compound; symmetry; experimental value; method; mean atomic volume of the structure optimised with a machine-learned potential and not with DFT [Å3/atom]; energy of formation ΔE_f from a machine-learned interatomic potential at the geometry optimized with that potential rather than DFT [eV/atom]; ΔE_MLIP vs. competing phases (MLIP-relaxed, not DFT-relaxed) [meV atom⁻¹]
Ir2SnGe; Pmn21; -; a learned potential, on a structure that the potential relaxed and DFT didn't; 16.97; -0.251; 78
NaBi3S5; C2/m; -; a learned potential, on a structure that the potential relaxed and DFT didn't; 25.88; -0.453; 63
HfTaZnB6; P-6m2, #187; -; a learned potential, on a structure that the potential relaxed and DFT didn't; 9.33; -0.483; 128
MgHf3N4; Pm-3m; -; a learned potential, on a structure that the potential relaxed and DFT didn't; 11.25; -1.799; -21
Si6BAs; R3m; -; a learned potential, on a structure that the potential relaxed and DFT didn't; 18.10; 0.023; 74
Ca2Al3Si5; Pm; -; a learned potential, on a structure that the potential relaxed and DFT didn't; 20.56; -0.229; 75
AgHg2GaSCl3; P-1, #2; -; a learned potential, on a structure that the potential relaxed and DFT didn't; 24.09; -0.740; 35
AlV2N3; P6_3/mmc, #194; -; a learned potential, on a structure that the potential relaxed and DFT didn't; 8.35; -1.248; 93
CaZn3ON2; P63mc; -; a learned potential, on a structure that the potential relaxed and DFT didn't; 12.35; -0.813; 146
CsHf3Te3; P6_3/m, #176; -; a learned potential, on a structure that the potential relaxed and DFT didn't; 32.15; -0.706; 219
MgTa3N4; P6_3/mmc, #194; -; a learned potential, on a structure that the potential relaxed and DFT didn't; 10.44; -1.256; 64
Na4Bi2O; P2/m, #10; -; a learned potential, on a structure that the potential relaxed and DFT didn't; 22.55; -0.798; 29
Ti3BeB4C; P-6m2, #187; -; a learned potential, on a structure that the potential relaxed and DFT didn't; 8.49; -0.905; 7
Al15Si4; I-43d; -; a learned potential, on a structure that the potential relaxed and DFT didn't; 16.01; 0.168; 168
aluminum arsenate; P2/c, #13; AlAsO4 (P3121): volume 13.61 Å³/atom (173 K, diffraction), formation enthalpy -1431.1 kJ/mol (298.15 K); a learned potential, on a structure that the potential relaxed and DFT didn't; 8.67; -2.311; 28
YIn2O4; R-3m, #166; -; a learned potential, on a structure that the potential relaxed and DFT didn't; 14.76; -2.390; 178
HfTiRe2; Fm-3m, #225; -; a learned potential, on a structure that the potential relaxed and DFT didn't; 16.16; -0.293; 134
DyYbMg4Zn2; P-4m2, #115; -; a learned potential, on a structure that the potential relaxed and DFT didn't; 21.77; -0.130; 63
Ag2PdPtS4; Pbam, #55; -; a learned potential, on a structure that the potential relaxed and DFT didn't; 18.67; -0.254; 32
Nb2VO4; Pnnm, #58; -; a learned potential, on a structure that the potential relaxed and DFT didn't; 11.05; -2.386; 77
CaIn2As2Se2S2; R-3m, #166; -; a learned potential, on a structure that the potential relaxed and DFT didn't; 25.60; -0.874; 63
Bi3SbAs2; P3m1, #156; -; a learned potential, on a structure that the potential relaxed and DFT didn't; 29.38; 0.036; 40
Ba2GaN2F; Ibam, #72; -; a learned potential, on a structure that the potential relaxed and DFT didn't; 19.43; -1.442; 130
RbLiAlF5; Imma, #74; -; a learned potential, on a structure that the potential relaxed and DFT didn't; 13.25; -3.548; 37
W5Pd2Al2Si8Bi2; I4/mmm; -; a learned potential, on a structure that the potential relaxed and DFT didn't; 15.39; -0.297; 95
V2IrC; R-3m, #166; -; a learned potential, on a structure that the potential relaxed and DFT didn't; 11.38; -0.538; 32
Ir4PbSn3; P-6m2; -; a learned potential, on a structure that the potential relaxed and DFT didn't; 19.37; -0.117; 84
Sc3Ga4O10; R-3m, #166; -; a learned potential, on a structure that the potential relaxed and DFT didn't; 11.42; -2.865; 115
Mg2InN; P6_3/mmc, #194; -; a learned potential, on a structure that the potential relaxed and DFT didn't; 16.81; -0.536; 58
Li5Pd4H4F5; I4/mmm, #139; -; a learned potential, on a structure that the potential relaxed and DFT didn't; 8.66; -1.738; 86
Mg5Al6O14; P-1; -; a learned potential, on a structure that the potential relaxed and DFT didn't; 9.27; -3.329; 50
SrCa4Ir; C2/c, #15; -; a learned potential, on a structure that the potential relaxed and DFT didn't; 38.42; -0.045; 101